Simulation summary

* Ta5Mo3 (P4/mmm): r²SCAN near-Fermi-level density of states (DOS, window half-width ≈ 0.4 eV) 0.891 states/eV per atom
* TaVIr6 (P-6m2): r²SCAN theoretical density 19.96 g cm⁻³, mean nearest-neighbor separation 2.706 Å, cell parameter a 5.498 Å, c-axis lattice parameter 4.402 Å, average distance from the V site to its 12 nearest neighbors 2.728 Å
* Mn2S3 (R-3c): GGA-PBEsol theoretical density 4.749 g cm⁻³, mean nearest-neighbor separation 2.269 Å, cell parameter a 5.674 Å, c-axis lattice parameter 15.51 Å, average distance from the S site to its 4 nearest neighbors 2.283 Å
* CaAu2GeS2Se2 (C2): TASK (remark: doubtful) CBM effective mass 0.37 m₀
* Ca2LaIn9 (I4/mmm), ordering with I4/mmm symmetry, 67% of pairs unlike: mTASK theoretical band gap Eg 0.0 eV
* IAtCl2 (P-1): r²SCAN+D3(BJ) directionally averaged hole effective mass (harmonic mean) 0.927 m₀, modulus of rigidity (Hill average) 5.79 GPa, Young's modulus (Voigt–Reuss–Hill average) 14.59 GPa, Poisson's ratio (Voigt–Reuss–Hill average) 0.260
* Fe3In4 (C2/m), at p = 8 GPa: PET-OMat-S (machine-learned potential) volume per atom 18 Å³ per atom
* Bi2TeO6 (Aea2): GGA-PBEsol volume per atom 14 Å³ per atom
* Sr2ScRuO6 (P-1), with the lattice vectors of Sr2LaRuO6: GGA-PBEsol highest spin moment of any atom 1.897 μ_B, median photon energy of the optical transitions 4.228 eV; vs measured: unstrained Sr2ScRuO6 (P21/c): ordered moment 1.97 μB (for Ru, 3 K, neutron powder diffraction)
* Lu2Si2O7 (C2/m), +2.25% shear strain between [001] and [010]: HSE mean nearest-neighbor separation 1.730 Å, minimum distance from Si to its nearest neighbors 1.623 Å, maximum distance from Si to its first-shell neighbors 1.633 Å
* NbZn2Ge (P4/mmm): MS-B86bl near-Fermi-level density of states (DOS, window half-width ≈ 0.2 eV) 0.532 states/eV per atom, mean Fermi speed 5.654 10⁵ m/s
* CuZnAs (P6_3mc): r²SCAN volume per atom 18 Å³ per atom
* ZrNi2Cu3 (P6/mmm): PET-OMat-S (machine-learned potential) modulus of rigidity (Hill average) 62.31 GPa, Young's modulus (Voigt–Reuss–Hill average) 164.0 GPa, single-crystal elastic constant C11 239.5 GPa, single-crystal elastic constant C12 114.1 GPa, single-crystal elastic constant C13 97.11 GPa, single-crystal elastic constant C33 243.1 GPa
* CSe2 (R-3c), at p = 1 GPa: r²SCAN+D3(BJ) directionally averaged hole effective mass (harmonic mean) 1.393 m₀, median photon energy of the optical transitions 3.583 eV
* K8NaLi3P4 (Imm2): GGA-PBEsol enthalpy of formation -0.3 eV atom⁻¹
* CsNiRhCl6 (P-31m): GGA-PBEsol highest spin moment of any atom 1.222 μ_B